In experiments on BiAgCa (P63mc) at ambient pressure, a = 4.802, c = 7.826 Å (powder XRD). According to r²SCAN, BiAgCa (space group P63mc) (at 4 GPa) has a unit cell dimension a of 4.761 Å, a unit cell dimension c of 7.579 Å, a density of 7.966 g/cm^3, a mean nearest-neighbor separation of 2.928 Å, a minimum first-shell distance around Bi of 2.850 Å and a longest Bi–neighbour distance in the first coordination sphere of 3.491 Å. At the GGA-PBEsol level, ScLuC3N6 (space group R3) shows a median photon energy hν for optical transitions of 5.991 eV.